DFT results

## trigonal TaZrHfS6 [P312], two-dimensional crystal, N = 2 layers
HSE12s results
density of states N(E) averaged over approximately E_F ± 0.2 eV: 0.357 states/eV per atom

## cubic WV3 [Fm-3m], (110) surface, 10.6 Å thick layer
r²SCAN-L results
WF: 4.77 eV

## tetragonal Zn3Mg5O8 [I4/mmm], point defect Cu_Mg (site 2 of 2), 1 in every 10 substituted
DFT (PBEsol) results
total spin moment per cell: 1 Bohr magnetons
largest atomic spin magnetic moment: 0.570 Bohr magnetons

## tetragonal Ag3Pt [I4/mmm]
DFT (PBEsol) results
second-order elastic constant C13: 139.9 GPa
second-order elastic constant C33: 181.3 GPa
second-order elastic constant C44: 69.24 GPa
polycrystalline Poisson's ratio ν (Hill average): 0.370
speed of sound (longitudinal, polycrystalline): 3.978 km/s
speed of sound (shear waves, polycrystal): 1.806 km/s

## rhombohedral LuFrS2 [R-3m]
mBEEF results
cell volume per atom: 28.8 Å^3/atom

## hexagonal Al4BaO7 [P63/m]
DFT (r2SCAN) results
ΔE_f: -3.32 eV per atom

## monoclinic VNbHf2N4 [Cm], point defect Va_V^{×}, 32-atom supercell
DFT (r2SCAN) results
average outward displacement of the defect's nearest neighbors: 0.103 Å
maximum host-atom displacement: 0.175 Å

## orthorhombic NiCoFe5Mn [Immm], point defect H_i^{×}, 32-atom supercell, elemental reference states
PET-OMat-S (machine-learned potential) results
defect formation energy: 0.28 eV

## triclinic HfCu2Se3 [P-1], point defect P_Se (next to 3 Cu and 3 Hf), 1 in every 12 substituted
r²SCAN+rVV10 results
substitution energy: 0.97 eV

## LaFeSi [P4/nmm]
PBEsol+U results
calculated bandgap: 0.00 eV

## tetragonal Zn2Be2STe3 [P-4m2], point defect Cu_Be, 1 in every 8 substituted
PET-OMat-S (machine-learned potential) results
substitution energy: 0.60 eV

## cubic Al2Ir6B [Fm-3m], (111) surface, 9.1 Å thick layer
DFT (PBEsol) results
WF: 5.48 eV

## Rh4LiSn7 [C2/m], close pair
DFT-LDA results
density of states N(E) averaged over approximately E_F ± 0.4 eV: 0.466 states/eV per atom

## rhombohedral Rh4Ru [R-3m], (10-11) surface, 4.6 Å thick layer
OFR2 results
WF: 5.00 eV

## hexagonal Sn2CuCo [P-6m2], point defect v_Co^{×}, 32-atom supercell
DFT-LDA results
density of states N(E) averaged over approximately E_F ± 0.4 eV: 0.709 states/eV per atom

## tetragonal AuRbS2 [P4/mbm], (100) surface, 15.3 Å thick layer
DFT (PBEsol) results
γ_surf: 0.19 J/m2

## RuO2 [Pa-3], C substituting for O, 1 in 16
SevenNet-0 (machine-learned potential) results
remark: doubtful
substitution energy: 4.51 eV

## SrAg2Zn [R-3m], neutral Zn vacancy, 32-atom cell, from the pure elements
DFT (r2SCAN) results
remark: doubtful
defect formation energy: 1.07 eV

## orthorhombic copper indium sulfide [Pnma]
r²SCAN+SOC results
remark: doubtful: it includes the strain energy of another functional's geometry
ΔE_f: -0.59 eV per atom
experiment: CuInS2 (I-42d): formation enthalpy -222 kJ/mol, or -0.574 eV per atom (give or take 0.034, from 902 to 1,110 K, by Knudsen-cell mass spectrometry)

## monoclinic H2FePO5 [C2/c]
HSE12 results
remark: not the ground state
calculated maximum gap around the Fermi energy: 3.964 eV
calculated energy of the lowest unoccupied state relative to the highest occupied state: 3.964 eV
largest atomic spin magnetic moment: 4.226 Bohr magnetons

## tetragonal Ir2Zr [I41/amd]
DFT (r2SCAN) results
calculated bandgap: 0.00 eV
experiment: Ir2Zr (Fd-3m): band gap 0 eV (a metal, no gap)

## monoclinic Fe2TiZrH2 [C2/m]
DFT-LDA results
density of states N(E) averaged over approximately E_F ± 0.4 eV: 0.677 states/eV per atom

## PtAu4Ag [Cmc21], neutral Ag-on-Pt antisite, 36-atom cell, from the pure elements
hybrid DFT (HSE06) results
remark: doubtful: it includes the strain energy of another functional's geometry
defect formation energy: -0.21 eV

## rhodium(III) oxide(II), (010) surface, 7.7 Å thick layer
hybrid DFT (HSE06) results
calculated bandgap: 0.62 eV
experiment: bulk Rh2O3 (I, R-3c): band gap 1.4 eV